crystal, space group, system, method, result, experiment
HgCl·H2O, C2, -, HSE06, computed least direct gap 4.10 eV, -
Tc2MoSi, "Fm-3m, No. 225", -, r2SCAN, density 9.55 g/cm³; energy above competing phases 15 meV/atom; cohesive energy 6.01 eV/atom; states at Fermi level 0.45 per eV per atom, -
InNd3C, "Pm-3m, No. 221", -, r2SCAN, mean ε2 of the transitions between bands from 800 to 2500 nm 21.7; mean absorption of a small sphere in water from 700 to 1350 nm 5.2 μm² per μm³; mean absorption of a small sphere in water from 400 to 700 nm 14.8 μm² per μm³, -
PdLi2H2, "I4/mmm, No. 139", -, vdW-DF-cx, density 4.15 g/cm³; energy above competing phases -17 meV/atom; states at Fermi level 0.08 per eV per atom, -
Be4CaKAs4, "Cmmm, No. 65", -, "r2SCAN, for the best-conducting or the mean polarisation", energy of the lowest plasmon for the best-conducting or the mean polarisation 1.75 eV, -
PbGaO5P, "P212121, No. 19", -, r2SCAN, density 6.05 g/cm³; cohesive energy 4.99 eV/atom, -
double perovskite BiNaCs2Br6, -, -, PBEsol, formation energy -1.36 eV per atom, -
Hf2GeN2I4, "Amm2, No. 38", -, r2SCAN+D4, volume 27.9 Å³ per atom, -
SnCa3Te4, "I4/mmm, No. 139", -, "r2SCAN+rVV10 with independent particles and HSE06's gap, where absorption reaches 1 per μm", photon energy at which absorption reaches 1 per μm 1.17 eV, -
SrBaSb, "I4/mmm, No. 139", -, r2SCAN+rVV10, density 4.77 g/cm³; energy above competing phases -10 meV/atom; cohesive energy 3.44 eV/atom; states at Fermi level 0.24 per eV per atom, -
Ba6Sb3Te2F11, P3m1, -, HSE06+D3, computed band gap 0.48 eV, -
CdHg2, "I4/mmm, No. 139", "wavelength: 413, thickness: 10", "r2SCAN, for the best-conducting or the mean polarisation", energy of the lowest plasmon for the best-conducting or the mean polarisation 6.73 eV, -
CsYO2, P63/mmc, -, r2SCAN, "electronic permittivity 3.82; lowest optical vibration at Γ 45 cm⁻¹; highest vibration at Γ, with the longitudinal shift 499 cm⁻¹; mean frequency of the polar vibrations 181 cm⁻¹; ions' part of the static permittivity 12.3", -
SnIrOsAs3, "Pm, No. 6", element: Sn, "a learned potential, harmonic, on a structure that the potential relaxed and DFT didn't", "lowest optical phonon at Γ (negative if imaginary) by a learned potential 92 cm⁻¹; highest phonon at Γ without the LO shift by a learned potential 297 cm⁻¹; lowest phonon among the waves that double the cell (negative if imaginary) by a learned potential 60 cm⁻¹; most imaginary phonon (negative, or 0 if there is none) by a learned potential 0 cm⁻¹; top of the phonon spectrum by a learned potential 297 cm⁻¹; mean phonon frequency by a learned potential 180 cm⁻¹", -
purple plague (AuAl2), Fm-3m, -, PBEsol, "mean linear thermal expansion at 300 K in the full quasi-harmonic approximation by PBEsol 11.1 10⁻⁶/K; share of the other modes' expansion at 300 K that stiffening modes cancel, by PBEsol 0.0 %; mismatch with 21 × 10⁻⁶/K of the mean linear thermal expansion at 300 K by PBEsol 10.5 10⁻⁶/K", -
PtZrSi, "Pnma, No. 62", -, PBEsol, volume 16.1 Å³ per atom, "volume = 16.17 Å³/atom (295 K, diffraction)"
Ga4Mg3Ca, "Im-3m, No. 229", -, "a learned potential, which relaxed it where DFT didn't", "volume, as a learned potential alone relaxes it 20.44 Å³ per atom; formation energy, as a learned potential alone relaxes it -0.173 eV per atom; energy above rivals, as a learned potential alone relaxes it 111 meV per atom", -
Al2CoY, "Cmcm, No. 63", -, r2SCAN, volume 17.6 Å³ per atom, -
Os2AlSi, P4/mmm, -, LDA, reflectance at 58.4 nm by TDDFT 35.0 %; reflectance at 30.4 nm by TDDFT 0.98 %; depth of absorption at 58.4 nm by TDDFT 7.1 nm; depth of absorption at 30.4 nm by TDDFT 29.8 nm, -
SrHfB2O6, "R-3, No. 148", temperature: 300, r2SCAN, "lattice thermal conductivity in its best direction at 300 K by the Boltzmann equation in r2SCAN 5.80 W/(m K); lattice thermal conductivity in its worst direction at 300 K by the Boltzmann equation in r2SCAN 3.83 W/(m K); ratio of the best direction's lattice thermal conductivity to the worst's at 300 K by the Boltzmann equation in r2SCAN 1.52; mean lattice thermal conductivity with one isotope of each element at 300 K by the Boltzmann equation in r2SCAN 5.21 W/(m K); mean width of the phonons, as a share of their frequency, in r2SCAN at 300 K 2.0 %; free path beyond which half of the heat is carried at 300 K by the Boltzmann equation in r2SCAN 24.1 nm", -
CdSrNa2Sb2, "Pmc21, No. 26", -, HSE06, computed least direct gap 0.77 eV, -
Pt4Pd4W, "I4/mmm, No. 139", -, r2SCAN, net magnetic moment 0.00 μB per atom, -
LiMg2Pt3Sb3, P3m1, -, r2SCAN, volume 20.3 Å³ per atom, -
dinickel boride (Ni2B), "I4/mcm, No. 140", -, r2SCAN, net magnetic moment 0.00 μB per atom, -